First-principles data

When B2 F7 Na1 (space group C2) is calculated with r²SCAN, the theoretical smallest direct gap is 9.21 eV.
When B1 F5 Na1 (space group P-1) is calculated with r²SCAN, the G is 7.4 GPa and the Young's modulus E is 20 GPa.
When the potassium iron titanium oxide KFeTi$_{2}$O$_{6}$ (space group Amm2) is calculated with r²SCAN, the maximum local magnetic moment is 3.64 μ_B, the magnetization is 0.00 T and the energy advantage of parallel spin alignment over the best alternative arrangement is -199 meV per magnetic atom.
When the Cr-Fe-Ni compound CrFeNi$_{2}$ (space group P4/mmm) (j: 0.7, double counting: fixed, kelvin: 600) is calculated with PBEsol+DMFT at 600 K with J = 0.7 eV and a fixed double counting, the magnetic-ion contribution to the states at the poorer edge of the DMFT gap (0 if there is no gap or a wide band sets it) is 0.0 %.
When the tantalum nickel beryllium silicide Ta$_{3}$Ni$_{4}$Be$_{3}$Si$_{2}$ (space group C2/m) is calculated with r²SCAN, the density ρ is 10.18 g/cm^3, the energy relative to the most stable decomposition products is 144 meV atom⁻¹, the cohesive energy per atom is 5.70 eV per atom and the DOS at E$_{F}$ is 0.61 per eV per atom.
When NaFeO2 (space group I-4) is calculated with r2SCAN+U, the theoretical smallest direct gap is 2.93 eV.
When I1 O6 Ru1 (space group R-3) is calculated with r²SCAN, the ΔE$_{f}$ is -0.44 eV per atom.
When the thorium boride ThB$_{6}$ (space group Pm-3m) is calculated with PBE, the density ρ is 7.11 g/cm^3, the energy relative to the most stable decomposition products is -26 meV atom⁻¹, the cohesive energy per atom is 6.74 eV per atom and the DOS at E$_{F}$ is 0.21 per eV per atom. When it is measured, the density is 6.99 g/cm³ (cubic) and the cohesive energy is 6.26 eV per atom (cubic, atomization energy from thermochemical data at 298 K).
We ran PBE on BaU2S4 (space group I-42d) and found that its volume is 23.0 Å³ per atom.
When the V-Pd-Be compound VPdBe (space group Pnma) is calculated with r²SCAN, the G is 66 GPa and the Young's modulus E is 176 GPa.
When the cesium zirconium iodide Cs$_{2}$ZrI$_{6}$ (space group Fm-3m) is calculated with r2SCAN+rVV10, the volume is 43.6 Å³ per atom.
When the thallium manganese oxide TlMn$_{3}$O$_{6}$ (space group C2/m) is calculated with r2SCAN+U, the ΔE$_{f}$ is -1.68 eV per atom.
When 2H-SrNiO$_{3}$ is calculated with r2SCAN+U, the theoretical smallest direct gap is 1.94 eV.
When CuAs2O4 (space group P42/mbc) is calculated with r²SCAN, the magnetic moment per atom is 0.14 Bohr magnetons per atom. Experimentally, it has a net moment of 0.15 μB/atom (at 1.85 K, by SQUID magnetometry, on randomly oriented crystals).
When Na2BiRuO6 (space group R-3) is calculated with r²SCAN, the density ρ is 5.70 g/cm^3 and the cohesive energy per atom is 4.09 eV per atom.
When F5 K1 O2 V2 (space group I4/mmm) is calculated with a learned potential, on a structure that the potential relaxed and DFT didn't, the mean atomic volume of the structure optimised with a machine-learned potential and not with DFT is 12.45 Å³ per atom, the formation energy from a machine-learning potential on its own relaxed structure without DFT relaxation is -2.934 eV per atom and the ΔE$_{MLIP}$ vs. competing phases (MLIP-relaxed, not DFT-relaxed) is 19 meV atom⁻¹.